When tetragonal LaAcO₂Te (space group I4mm) is calculated with r²SCAN, the D_calc is 7.40 g/cc, the energy above the convex hull of competing phases is 6 meV/atom and the atomisation energy per atom is 6.37 eV atom⁻¹.
When tetragonal Ni₆GaTe₂ (space group I4mm) is calculated with PBEsol with the coupling to phonons, the electronic specific heat coefficient γ is 13.11 mJ/(mol K²).
When cubic SnSe (tin monoselenide) (space group P2₁3) is calculated with r²SCAN, the E_form is -0.41 eV atom⁻¹. Measurements on SnSe (Pnma) find a formation enthalpy of -88.7 kJ/mol, or -0.46 eV/atom (298.15 K).
When NbO(PO4) (space group Imm2) is calculated with r²SCAN, the computed EP at the smallest direct gap is 0.16 eV.
We ran a learned potential, harmonic, on a structure that the potential relaxed and DFT didn't on tetragonal KIO₃ (potassium iodate) (space group P-42₁c) and found that its lowest Γ-point optical phonon frequency from a machine-learned potential (negative if imaginary) is -26 cm⁻¹, its highest Γ-point phonon frequency without LO-TO splitting (machine-learning potential) is 823 cm⁻¹, its lowest vibrational wavenumber among modes that double the unit cell (machine-learned force field, negative when imaginary) is -20 cm⁻¹, its imaginary soft-mode frequency from an ML potential (most negative value, 0 if none) is -26 cm⁻¹ and its maximum phonon frequency (machine-learning potential) is 838 cm⁻¹.
We ran r²SCAN on tetragonal NaLi₅As₂ (space group P4/mmm) and found that its ε_inf is 7.13, its lowest optical phonon frequency at Γ is 69 cm⁻¹, its highest Γ-point phonon frequency including LO–TO splitting is 430 cm⁻¹ and its average frequency of the IR-active modes is 89 cm⁻¹.
When monoclinic Sr(SCN)₂ (strontium thiocyanate) (space group C2/m) is calculated with G0W0@r2SCAN, before the exciton, the one-shot GW bandgap before subtracting the exciton binding energy is 5.97 eV.
When orthorhombic WB₂ (tungsten diboride) (space group Pmmn) is calculated with r²SCAN, the D_calc is 11.92 g/cc, the energy above the convex hull of competing phases is 14 meV/atom and the density of states at the Fermi level is 0.13 per eV per atom. When WB2 (hexagonal) is measured, the density is 12.75 g/cm³.
We ran r²SCAN on potassium tetrasilicate wadeite and found that its E_form is -2.86 eV atom⁻¹. When K2Si4O9 (triclinic, P-1) is measured, the formation enthalpy is -4315.8 kJ/mol (298 K).
We ran r²SCAN on CaCu5-type YFe₅ and found that its energy above the convex hull of competing phases is 21 meV/atom and its density of states at the Fermi level is 0.81 per eV per atom.
We ran r2SCAN+rVV10, averaged at 300 K on cinnabar (mercury sulfide) (space group P3₂21) and found that its ⟨mh*⟩ is 1.69 m0.
We ran r²SCAN on YHI (space group R-3m) and found that its localized surface plasmon resonance quality factor −ε1/ε2 at 633 nm is 0.00, its reflectivity R(λ = 633 nm) is 29 % and its luminous transmittance in daylight (10 nm film) is 47 %.
When orthorhombic TlCa₂SbSe₄ (space group Cmmm) is calculated with HSE, the computed electronic band gap is 0.23 eV.
When SrZnPF (space group P4/nmm) is calculated with G0W0@r2SCAN, the lowest direct r2SCAN+G0W0 bandgap is 2.02 eV and the offset of the smallest direct gap above the band gap in G0W0 starting from r2SCAN is 0.00 eV.
We ran r²SCAN on tetragonal YbRu₂P₂ (space group I4/mmm) and found that its minimum over directions of the r2SCAN phonon-limited resistivity ρ at 300 K is 8.26 μΩ cm, its r2SCAN electrical resistivity anisotropy ratio (max/min) is 1.67, its phonon contribution to the resistivity at 77 K (Ziman formula, r2SCAN meta-GGA) is 1.36 μΩ cm, its temperature coefficient of resistivity (TCR) due to electron-phonon scattering at 300 K, calculated with r2SCAN is 0.39 % per K, its Drude scattering time τ at 300 K is 31.4 fs and its intraband plasma energy at the r2SCAN level is 3.71 eV.
We ran r²SCAN on hexagonal Zr₆MoBi₂ (space group P-62m) and found that its mean atomic volume is 22.9 Å^3/atom.
We ran r2SCAN, of the electrons alone, at long wavelengths on Ba2SrZr2O7 (space group I4/mmm) and found that its refractive index n is 2.045 and its birefringence is 0.016.
We ran r²SCAN on fcc tin and found that its mean atomic volume is 27.3 Å^3/atom. Experimentally, Sn (I41/amd) has a volume of 27.06 Å³/atom (298 K, diffraction).
When monoclinic Zn₁₄As₂S₁₇ (space group Cm) is calculated with HSE, the computed electronic band gap is 2.77 eV.
We ran r²SCAN on perovskite yttrium scandate and found that its magnetic moment is 0.00 μB per atom.
We ran r²SCAN on Rh3Te4 (space group C2/m) and found that its D_calc is 8.75 g/cc, its energy above the convex hull of competing phases is -11 meV/atom, its atomisation energy per atom is 4.06 eV atom⁻¹ and its density of states at the Fermi level is 0.41 per eV per atom.
We ran r2SCAN+rVV10 with independent particles and HSE06's gap on rhombohedral LuAuO₂ (space group R-3m) (gap: HSE06, wavelength: 589, thickness: 500) and found that its high-frequency dielectric constant ε∞ in the independent-particle approximation is 5.44.
When cubic Cs₂NaTlF₆ (space group Fm-3m) is calculated with r²SCAN, the minimum optical vibrational frequency is 71 cm⁻¹, the frequency of the softest polar mode is 81 cm⁻¹ and the width of the range with a negative dielectric constant within the 30–330 cm⁻¹ window is 82 cm⁻¹.
When orthorhombic Sr₂Tl₂N (space group Pmmn) is calculated with r2SCAN, for the best-conducting or the mean polarisation, the first plasmon energy Ep (best-conducting or mean polarisation) is 6.14 eV.